Calculated properties

formula	symmetry	system	functional	remark	result	lab value
NiPd₂Fe₈Mn	#25	+1.2% axial strain in the [001] direction	GGA-PBEsol	doubtful	calculated VBM–CBM gap 0.0 eV	-
La₄SbS₇	#115	-	r²SCAN	-	formation energy per atom -2.0 eV atom⁻¹	-
Be₃HgS₃Se	#25	-	GGA-PBEsol	without LO-TO splitting	highest Γ-point phonon frequency 607 cm^-1	-
Zn₂Cu₂Pd	#166	-	PBEsol+SOC	-	density of states within about 0.2 eV of the Fermi energy 0.241 states/eV per atom	-
Cu₂WTi₃	#123	-	OFR2	-	density of states within about 0.2 eV of the Fermi energy 1.188 states/eV per atom	-
Ni₇Rh	#225	-	r²SCAN+rVV10	-	formation energy per atom 0.0 eV atom⁻¹	-
In3AlGa2P3Sb3	P31c	-	r²SCAN	-	average electron effective mass 0.08 m_0	-
PtFe₆Ge	#123	-	DFT-LDA	-	density of states within about 0.2 eV of the Fermi energy 1.058 states/eV per atom; near-E_F spin polarization -8.02 %; largest on-site spin moment 2.171 μB	-
Mg4La4N4SO3	Cm	+4.5% biaxial strain in the (001) plane, other dimensions held	GGA-PBEsol	-	calculated VBM–CBM gap 0.8 eV	-
CaNa₂Br₄	#139	-	GGA-PBEsol	-	average electron effective mass 0.39 m_0	-
Sn₂SrRb₂S₄	#12	-	LAK	-	directional harmonic mean hole mass ⟨1/m_h*⟩⁻¹ 0.656 m_0	-
Ni₅Zn	#65	-	r²SCAN	doubtful	V/N 11 Å^3/atom	-
SO₂ (sulphur dioxide)	#41	+2% axial strain in the [010] direction	MACE-MPA-0+D3(BJ) (machine-learned potential)	-	V/N 20 Å^3/atom	unstrained SO2 (Aea2): volume 18.45 Å³/atom (143 K, diffraction)
Pt₂SnSTe₄Se	#8	-	r²SCAN+D3(BJ)	-	density of states within about 0.2 eV of the Fermi energy 0.156 states/eV per atom	-
2H-tantalum(IV) sulfide	#194	-1.2% axial strain in the [11̄00] direction	rVV10	-	density of states within about 0.2 eV of the Fermi energy 0.813 states/eV per atom; energy relative to the unstrained structure 1.453 meV per atom; stress along the uniaxial loading direction (positive for tension) -2.007 GPa	-
Ga₂Ni₄LuLa	#187	-	PET-OMat-S (machine-learned potential)	-	polycrystalline shear modulus in the Voigt-Reuss-Hill approximation 36.86 GPa; Young's modulus (Voigt–Reuss–Hill average) 97.36 GPa; elastic tensor component C11 178.2 GPa; elastic tensor component C12 80.87 GPa; elastic tensor component C13 53.78 GPa; elastic tensor component C33 112.7 GPa	-
LiPdSr₂	#123	-	GGA-PBEsol	-	lowest ω_opt(Γ) (< 0 if imaginary) 57.18 cm^-1	-
kesterite-type copper cadmium tin selenide	-	-	r²SCAN	-	ρ_calc 5.690 g/cc; ⟨d_NN⟩ 2.467 Å; lattice parameter along the a axis 5.802 Å; length of lattice vector c 11.69 Å; average distance from the Cd site to its 4 nearest neighbors 2.654 Å	Cu2CdSnSe4 (tetragonal, I-42m): density 5.75 g/cm³
CuCoAs	#129	-	PBEsol+DMFT	-	calculated VBM–CBM gap 0.0 eV	-
Fe6CGe2	P-62m	-	MACE-MPA-0 (machine-learned potential)	-	formation energy per atom 0.0 eV atom⁻¹	-
KRb₂NF₆	#225	-	SCAN+rVV10	-	average electron effective mass 1.93 m_0	-
Bi₂Pb₂S₅	#164	-	DFT-LDA	-	density of states within about 0.4 eV of the Fermi energy 0.447 states/eV per atom	-
CrLaC₂	#38	pressure: 8 GPa	rSCAN	-	calculated VBM–CBM gap 0.0 eV	-
CuCaAsF	#129	-	GGA-PBEsol	-	V/N 16 Å^3/atom	-